First-principles data

compound  symmetry  system  method  remark  result  measured
Ru2Ge3  No. 164  -  GGA-PBE  -  volume 16.1 Å³/atom  Ru2Ge3 (Pbcn): volume 14.68 Å³/atom (diffraction)
NiO  No. 129  -  LDA+U  -  density of states within about 0.4 eV of the Fermi level 0.246 states/eV per atom; spin polarisation near the Fermi level -0.16 %; largest spin moment on one atom 1.652 μB  NiO (Fm-3m): ordered moment 1.77 μB (for Ni)
MoW3Se8  No. 25  -1.5% uniaxial strain along [010]  GFN1-xTB (tight binding)  -  volume 18.8 Å³/atom  -
Ga3InP4  No. 160  -  GGA-PBE  -  lattice constant a 3.972 Å; lattice constant c 39.05 Å; density 4.183 g/cm³; mean distance to the nearest neighbour 2.401 Å  -
Hf5CN4  No. 12  -  GGA-PBE  -  formation energy -1.64 eV/atom  -
TlSnF3  Pm-3m  -  rSCAN  -  calculated smallest direct gap 1.660 eV  -
ZnCdCl4  -  ultrathin sheet  PET-OMat-S (machine-learned potential)  -  lowest optical phonon at the zone centre (negative if imaginary) 52.44 cm⁻¹  -
Pb2Cu5O6  No. 162  on the lattice of Ag5Pb2O6  DFT-LDA  -  calculated band gap 0.00 eV  -
TiC  No. 156  -  GFN1-xTB (tight binding)  doubtful: it relaxed to a cell whose proportions differ from the given one's by over 8%  lowest optical phonon at the zone centre (negative if imaginary) -100.2 cm⁻¹  -
Ni2LaCaO6  No. 225  -  GGA-PBEsol  doubtful  density of states within about 0.2 eV of the Fermi level 0.749 states/eV per atom; spin polarisation near the Fermi level -48.32 %  -
ZrFe2PbO6  No. 146  +1% uniaxial strain along [0001]  GGA-PBE  -  calculated smallest direct gap 0.905 eV  -
Co3Fe2Mn  No. 65  -  DFT-LDA  -  magnetic moment 2.25 μB/atom  -
AuSbV2O7  No. 5  -  GGA-PBEsol  -  shortest distance from Au to its first shell of neighbours 2.005 Å; longest distance from Au to its first shell of neighbours 2.005 Å  -
CsGeI2Br  No. 47  -  GW (G0W0@PBE)  -  calculated smallest direct gap 2.623 eV  -
Zn2CdMgO4  No. 156  -  GGA-PBEsol  -  calculated smallest direct gap 0.387 eV  -
matlockite-type SrFCl  P4/nmm  +2.4% biaxial strain in the (001) plane  revPBE  -  electron effective mass 0.58 m_e  -
Ga5CuSe8  No. 111  -  GGA-PBEsol  -  volume 23.4 Å³/atom  -
WNb2CN2  No. 44  -  vdW-DF-cx  -  density of states within about 0.4 eV of the Fermi level 0.136 states/eV per atom  -
H2TaNbO6  No. 15  -  PW91  -  electron effective mass 2.32 m_e  -
LuYO3  No. 155  -  GGA-PBE  -  volume 14.4 Å³/atom  -
YGaInN3  Cm  -  HSE06@PBE  -  calculated smallest direct gap 2.860 eV  -
W4Se5Te3  No. 6  -  rev-vdW-DF2  doubtful  electron effective mass 0.60 m_e  -
Mn2ReCSn  P4/mmm  -0.5% biaxial strain in the (001) plane  GGA-PBE  -  magnetic moment 0.52 μB/atom  -
2H-SiC  -  started as wurtzite  non-SCC DFTB (tight binding)  -  energy relative to the zinc blende structure 16.14 meV/atom  -
La2OSe2  P21/c  -  GGA-PBEsol  -  lattice constant a 8.881 Å; lattice constant b 7.395 Å; lattice constant c 7.362 Å; density 6.294 g/cm³; mean distance to the nearest neighbour 2.629 Å; β of the conventional cell 99.59 °  -
rock-salt ScS  Fm-3m  +1% biaxial strain in the (001) plane  MACE-MPA-0 (machine-learned potential)  -  lowest optical phonon at the zone centre (negative if imaginary) 258.3 cm⁻¹  -
NbZrHf2O8  No. 38  -  LDA (VWN)  -  calculated band gap 0.00 eV  -
CuCd  No. 99  -  r2SCAN meta-GGA  -  density of states within about 0.2 eV of the Fermi level 0.268 states/eV per atom  -
In2YKSb2  No. 25  at 3 GPa  DFT-LDA  -  calculated band gap 0.00 eV  -
Si2CO6  C2  -1% biaxial strain in the (001) plane  DFT-LDA  -  volume 9.9 Å³/atom  -
AlYSc2O6  No. 146  -  LAK  -  volume 11.5 Å³/atom  -
YLaCO  No. 160  -  r2SCAN meta-GGA  doubtful: it includes the strain energy of another functional's geometry  formation energy -1.82 eV/atom  -